DFT results

| Formula | Space group | System | Method | Remark | Result | measured |
|---|---|---|---|---|---|---|
| Sc4Sb3Se | Pmm2 | - | mBEEF | - | density of states within about 0.2 eV of the Fermi level 0.396 states/eV per atom | - |
| BaLaMn2S5 | P4/mmm | -0.75% biaxial strain in the (001) plane | DFT (PBEsol) | - | density of states within about 0.2 eV of the Fermi level 0.380 states/eV per atom; spin polarisation near the Fermi level -8.37 %; largest spin moment on one atom 3.650 μB; magnetocrystalline anisotropy (positive for an easy axis) 0.013 meV/atom; magnetocrystalline anisotropy per volume (positive for an easy axis) 0.101 MJ/m³; orbital moment of the most magnetic element 0.003 μB | - |
| Co2FeHf3 | P4/mmm | - | PBEsol+SOC | - | density of states within about 0.2 eV of the Fermi level 0.891 states/eV per atom; largest spin moment on one atom 0.562 μB; largest orbital moment on one atom, in size 0.034 μB | - |
| AlPd7 | Fm-3m | - | DFT (r2SCAN) | - | density of states within about 0.2 eV of the Fermi level 1.269 states/eV per atom | - |
| YFeGa | P4/nmm | +2% biaxial strain in the (110) plane | WC | - | density of states within about 0.2 eV of the Fermi level 0.745 states/eV per atom; energy relative to the unstrained cell 8.371 meV/atom; mean in-plane stress, positive in tension 3.383 GPa | - |
| Ga5N2PBi2 | R3m | - | DFT (r2SCAN) | - | density of states within about 0.2 eV of the Fermi level 0.245 states/eV per atom | - |
| W2SeTe3 | Pm | +2.25% biaxial strain in the (001) plane, other dimensions held | revTPSS | - | density of states within about 0.2 eV of the Fermi level 0.221 states/eV per atom | - |
| L12 GaFe3 | - | ε_[111] = +0.75%, uniaxial | HISS | doubtful: the cells may be in different spin or electronic states, so their differences needn't come from the stated change | density of states within about 0.2 eV of the Fermi level 0.363 states/eV per atom; spin polarisation near the Fermi level -34.97 %; largest spin moment on one atom 2.926 μB | unstrained GaFe3 (Fm-3m): ordered moment 1.7 μB (for Fe) |
| Co3Cr | Pmmn | - | DFT-LDA | - | density of states within about 0.2 eV of the Fermi level 1.144 states/eV per atom; spin polarisation near the Fermi level -1.38 %; largest spin moment on one atom 0.521 μB | - |
| SnPt2Si2 | P63/mmc | - | hybrid DFT (HSE06) | - | density of states within about 0.2 eV of the Fermi level 0.234 states/eV per atom | - |
| AlW6Nb | P4/mmm | (001) plane strained biaxially by +1.6% | TM | - | density of states within about 0.2 eV of the Fermi level 0.773 states/eV per atom | - |
| Hg2SnPb2Te5 | R3m | - | DFT (r2SCAN) | - | density of states within about 0.2 eV of the Fermi level 0.215 states/eV per atom | - |